{"formula": "PbLaSbO6", "sg": "P312, trigonal", "case": "point defect H_i^{0}, 27-atom supercell, referenced to the pure elements", "xc": "r²SCAN+rVV10", "remark": "doubtful: it includes the strain energy of another functional's geometry", "formation energy E_f [eV]": 0.00}
{"formula": "Ga5Al3As4Sb4", "sg": "Cm", "case": "Sn substituting for Sb (site 1 of 4), 1 in 8", "xc": "LDA", "remark": "doubtful", "net spin magnetization integrated over the cell [μB]": 0.000, "largest atomic spin magnetic moment [μB]": 0.000}
{"formula": "(001)-oriented Sc2Se3 surface", "sg": "Fddd, orthorhombic", "case": "slab thickness = 11.4 Å", "xc": "r2SCAN", "surface energy per unit area [J/m2]": 0.48}
{"formula": "Sn2NbTe2S2Se2", "sg": "Cm, monoclinic", "xc": "HSE06+D3(BJ)", "density of states N(E) averaged over approximately EF ± 0.4 eV [states/eV per atom]": 0.202}
{"formula": "CrAg8", "sg": "I4/mmm", "case": "(001) surface, 8.1 Å film", "xc": "HSE06", "WF [eV]": 3.94}
{"formula": "AgRuScY", "sg": "P4mm, tetragonal", "xc": "r²SCAN+rVV10", "density of states N(E) averaged over approximately EF ± 0.2 eV [states/eV per atom]": 0.558}
{"formula": "Ge3AsP2", "sg": "C2/m, monoclinic", "case": "2D sheet, 1L nanosheet", "xc": "r²SCAN+D3(BJ)", "energy of cleavage [J/m2]": 0.33}
{"formula": "(11-20)-oriented Ni5Pd surface", "sg": "P-3m1, trigonal", "case": "slab thickness = 7.6 Å", "xc": "r2SCAN", "average nearest-neighbor distance [Å]": 2.385, "film thickness measured between the outermost atomic centers [Å]": 6.933, "shortest interatomic distance [Å]": 2.322}
{"formula": "Zn2MgO3", "sg": "P-3m1, trigonal", "case": "point defect V_O^{0} (site 3 of 4), 48-site supercell", "observed": "Zn2MgO3 (alloy, P63mc): band gap 3.99 eV (film, optical transmission)", "xc": "HSE06", "calculated widest gap in the density of states around EF [eV]": 1.497, "calculated energy separation between the highest filled and lowest empty states [eV]": 1.497}
{"formula": "Pd6YSb4", "sg": "P-6m2, hexagonal", "case": "point defect Bi_Sb (6-fold site), 1 out of 12", "xc": "r²SCAN+SOC", "remark": "doubtful: it includes the strain energy of another functional's geometry", "substitution energy E_sub [eV]": 0.73}
{"formula": "Mg4Ag2Cu", "sg": "R-3m", "case": "Sn substituting for Mg (11-fold site), 1 in 16", "xc": "AM05", "remark": "doubtful: it includes the strain energy of another functional's geometry", "substitution energy E_sub [eV]": -0.28}
{"formula": "(100)-oriented InScSr surface", "sg": "P4/nmm, tetragonal", "case": "slab thickness = 12.3 Å", "xc": "PBEsol", "WF [eV]": 3.19}
{"formula": "CuSr2O3", "sg": "Immm, orthorhombic", "case": "point defect Na_Sr, 1 out of 10", "xc": "HSE06", "density of states N(E) averaged over approximately EF ± 0.4 eV [states/eV per atom]": 0.070}
{"formula": "Cu4Zr6ScY", "sg": "I4mm, tetragonal", "xc": "HSE06", "calculated energy gap [eV]": 0.00}
{"formula": "Zr2RhPt3Si4", "sg": "P-4m2", "case": "neutral Si vacancy (site 1 of 3), 40-atom cell, from the pure elements", "xc": "HSE06", "remark": "doubtful: it includes the strain energy of another functional's geometry", "formation energy E_f [eV]": 2.18}
{"formula": "(010)-oriented Bi2MgO4 surface", "sg": "C2/m, monoclinic", "case": "slab thickness = 8.4 Å", "xc": "HSE06", "calculated lowest direct bandgap [eV]": 3.348}
{"formula": "(010)-oriented WNbHf2C4 surface", "sg": "C2/m, monoclinic", "case": "slab thickness = 6.3 Å", "xc": "TASK", "density of states N(E) averaged over approximately EF ± 0.2 eV [states/eV per atom]": 0.372}
{"formula": "C3NH5Br", "sg": "P-1, triclinic", "case": "2D sheet, 2L", "xc": "HSE06+D3", "valence band maximum below the vacuum level [eV]": 7.54}
{"formula": "CdPd17Te12", "sg": "Amm2", "xc": "MS-B86bl", "density of states N(E) averaged over approximately EF ± 0.4 eV [states/eV per atom]": 0.509}
{"formula": "SnGe3Si2N8", "sg": "R-3m, rhombohedral", "case": "point defect Si_Ge^{0}, 56-site supercell", "xc": "r2SCAN", "average displacement of first-nearest-neighbor atoms away from the defect site [Å]": -0.071, "maximum host-atom displacement [Å]": 0.073}
{"formula": "(100)-oriented Co3Ta surface", "sg": "I4/mmm, tetragonal", "case": "slab thickness = 5.4 Å", "xc": "PBEsol", "total magnetic moment per atom [μB per atom]": 0.59}
{"formula": "(10-10)-oriented ZnCu3 surface", "sg": "P63/mmc, hexagonal", "case": "slab thickness = 8.8 Å", "xc": "AM05", "WF [eV]": 4.32}
{"formula": "AlGa2Mn3", "sg": "Cmmm, orthorhombic", "case": "point defect V_Mn^{0} (next to 2 Al, 6 Ga and 4 Mn), 36-atom supercell, referenced to the pure elements", "xc": "PBEsol", "formation energy E_f [eV]": 0.88}
{"formula": "Mo3K2As3", "sg": "P-6m2, hexagonal", "case": "point defect W_Mo (site 2 of 2), 1 out of 12", "xc": "r2SCAN", "density of states N(E) averaged over approximately EF ± 0.4 eV [states/eV per atom]": 0.501}
{"formula": "(001)-oriented Ga2Ti surface", "sg": "I41/amd, tetragonal", "case": "slab thickness = 6.0 Å", "xc": "PBEsol", "remark": "doubtful", "density of states N(E) averaged over approximately EF ± 0.2 eV [states/eV per atom]": 0.473}
{"formula": "(10-10)-oriented Al5Mn surface", "sg": "P-62m, hexagonal", "case": "slab thickness = 4.0 Å", "xc": "r2SCAN", "surface energy per unit area [J/m2]": 1.12}
{"formula": "Ni3Ru3GeSi2", "sg": "P-62m, hexagonal", "xc": "PET-OMat-S (machine-learned potential)", "bulk modulus [GPa]": 224}
{"formula": "(10-11)-oriented Os2SrO6 surface", "sg": "P-31m, trigonal", "case": "slab thickness = 10.2 Å", "xc": "PBEsol", "WF [eV]": 4.27}
{"formula": "Pt2ZrS2Te4", "sg": "P3m1, trigonal", "case": "point defect Zr_Pt^{0} (next to 6 Te), 36-atom supercell, referenced to the pure elements", "xc": "vdW-DF2", "remark": "doubtful: it includes the strain energy of another functional's geometry", "formation energy E_f [eV]": -1.59}
{"formula": "ScCo4Al8", "sg": "I4/mmm", "case": "neutral Al vacancy (next to 5 Al, 4 Co and 1 Sc), 26-atom cell, from the pure elements", "xc": "HSE06", "remark": "doubtful: it includes the strain energy of another functional's geometry", "formation energy E_f [eV]": 2.34}
{"formula": "ordered Cd0.75Zn0.25S", "sg": "Amm2, orthorhombic", "case": "point defect Zn_Cd^{0} (site 1 of 2), 32-atom supercell, referenced to the pure elements", "xc": "PET-MAD-S 1.6 (machine-learned potential)", "formation energy E_f [eV]": -0.29}
{"formula": "Sr2AgBi", "sg": "Fm-3m", "case": "(110) surface, 5.6 Å film", "xc": "PBEsol", "surface energy per unit area [J/m2]": 0.56}